First-principles data

ReAlGe (P4/nmm) by DFT-r2SCAN → average volume per atom 14 A^3/atom
Sr3TeO6 (P-1) by DFT-HSE06 → average volume per atom 14 A^3/atom [observed: volume = 14.36 Å³/atom (296 K, diffraction)]
W18MoNS34 (P3m1) by r2SCAN+rVV10 → average volume per atom 18 A^3/atom
Ag3Mo2O8 (R-3m) by DFT-r2SCAN → average volume per atom 15 A^3/atom
Sr4ThCO4 (I4/mmm) by r2SCAN+rVV10 → average volume per atom 18 A^3/atom
Li2Zn11Ni9Al2O24 (P-3m1) by r2SCAN+U → average volume per atom 9 A^3/atom
Cu2CdGeSe2S2 (C2) by r2SCAN+rVV10 → average volume per atom 21 A^3/atom
Ga14O20S (P-1) by DFT-HSE06 → average volume per atom 11 A^3/atom
SrAl2ThO6 (Fm-3m) by DFT-r2SCAN → average volume per atom 11 A^3/atom
Zn8PtTe7 (F-43m) by DFT-r2SCAN → average volume per atom 28 A^3/atom
KNbTe2 (P63/mmc) by r2SCAN+rVV10 → average volume per atom 28 A^3/atom
zinc selenate (Pnma) by r2SCAN+rVV10 → average volume per atom 12 A^3/atom
lead pyrotantalate (C2) by DFT-r2SCAN → average volume per atom 14 A^3/atom
Ni6PtGe (P4/mmm) by DFT-r2SCAN → average volume per atom 11 A^3/atom
BaFeSi3O9 (Cc) by r2SCAN+U → average volume per atom 13 A^3/atom
Sc3AsSe (P4/nmm) by DFT-PBEsol → average volume per atom 19 A^3/atom
Sr2Ni2Zn (P-3m1) by r2SCAN+rVV10 → average volume per atom 26 A^3/atom
Y3GeC (Pnma) by DFT-PBEsol → average volume per atom 22 A^3/atom
ZrPtGe (Pnma) by DFT-r2SCAN → average volume per atom 17 A^3/atom [observed: volume = 16.91 Å³/atom (295 K, diffraction)]
Ti6C5O (P4/mmm) by DFT-r2SCAN → average volume per atom 10 A^3/atom
LiMg2ZnInO5 (Cm) by DFT-r2SCAN → average volume per atom 10 A^3/atom
WFe2Be3 (P6/mmm) by DFT-PBEsol → average volume per atom 10 A^3/atom
CsBe6Si9P15 (Cmcm) by r2SCAN+rVV10 → average volume per atom 18 A^3/atom
Ba2SrTeO6 (I4/m) by r2SCAN+rVV10 → average volume per atom 16 A^3/atom
KInGe4Se10 (I-4) by r2SCAN+rVV10 → average volume per atom 36 A^3/atom
MnPd3Zn2 (P2/m) by DFT-r2SCAN → average volume per atom 14 A^3/atom
Hf9C4N6 (Cmcm) by DFT-r2SCAN → average volume per atom 12 A^3/atom
MgBe4Al2Ge2N8 (P2/c) by DFT-r2SCAN → average volume per atom 9 A^3/atom
AgCu9Be5Si5Te20 (I-4) by r2SCAN+rVV10 → average volume per atom 25 A^3/atom
Zr2W3Re (Pmma) by DFT-r2SCAN → average volume per atom 18 A^3/atom
MoNiPd (Pmmn) by DFT-r2SCAN → average volume per atom 13 A^3/atom
Hf10Ta2Be4HgSi8Te4 (P2/m) by r2SCAN+rVV10 → average volume per atom 19 A^3/atom